Calculated properties

## Ga₃AlSe₆ (No. 12)
r²SCAN+rVV10 results
formation energy from the elements: -0.7 eV atom⁻¹

## CsAuGa₂S₄ (No. 10)
r²SCAN+rVV10 results
formation energy from the elements: -0.9 eV atom⁻¹

## RbGaH₃ (No. 189)
r²SCAN results
formation energy from the elements: -0.3 eV atom⁻¹

## NaAg₂Mg₂Ga₃S₈ (No. 7)
HSE06 results
formation energy from the elements: -1.0 eV atom⁻¹

## NdGaGe₂O₇ (No. 14)
r²SCAN results
formation energy from the elements: -2.4 eV atom⁻¹

## NiSnTeO₆ (No. 163)
HSE06 results
formation energy from the elements: -1.3 eV atom⁻¹

## Ba₃Sr₄Ge₁₃ (No. 11)
r²SCAN results
formation energy from the elements: -0.6 eV atom⁻¹

## AgGa₂O₃(OH) (No. 31)
r²SCAN results
formation energy from the elements: -1.6 eV atom⁻¹

## Sc₆Sb₂N₅ (No. 194)
r²SCAN+rVV10 results
formation energy from the elements: -1.8 eV atom⁻¹

## CaZnMoO5 (C2/m)
r²SCAN results
formation energy from the elements: -2.3 eV atom⁻¹

## LaAu2HgCd8 (I41/amd)
r²SCAN results
formation energy from the elements: -0.3 eV atom⁻¹

## Ba₂Ti₃O₈ (No. 32), non-spin-polarized
r²SCAN+U results
formation energy from the elements: -3.3 eV atom⁻¹

## Cu₂MgO₄ (No. 141)
r²SCAN+U results
formation energy from the elements: -1.2 eV atom⁻¹

## SbTe₂ (No. 12)
r²SCAN+D4 results
formation energy from the elements: -0.1 eV atom⁻¹

## Co2NiSi6 (P-3m1)
r²SCAN results
formation energy from the elements: -0.4 eV atom⁻¹

## Cr₂B₃ (No. 63)
r²SCAN results
formation energy from the elements: -0.4 eV atom⁻¹

## Cd15Ga16SnO16N16 (P1)
HSE06 results
formation energy from the elements: -0.8 eV atom⁻¹

## Zr3B4Bi2 (P-6m2)
r²SCAN results
formation energy from the elements: -0.8 eV atom⁻¹

## HgCdGeSiP₄ (No. 82)
r²SCAN results
formation energy from the elements: -0.1 eV atom⁻¹

## Co3Cu5In16 (P4/mmm)
r²SCAN results
formation energy from the elements: 0.0 eV atom⁻¹

## ZnSc₂Se₄ (No. 186)
r²SCAN+rVV10 results
formation energy from the elements: -1.6 eV atom⁻¹

## MgAl₂GeAs₄ (No. 121)
r²SCAN+rVV10 results
formation energy from the elements: -0.5 eV atom⁻¹

## Rh₂Ti₂V₂N₃ (No. 164)
OFR2 results
formation energy from the elements: -1.2 eV atom⁻¹

## strontium aluminate (No. 227)
r²SCAN results
formation energy from the elements: -3.0 eV atom⁻¹
experiment: SrAl2O4 (P21): formation enthalpy = -2325 kJ/mol (298 K, Barin's thermochemical tables)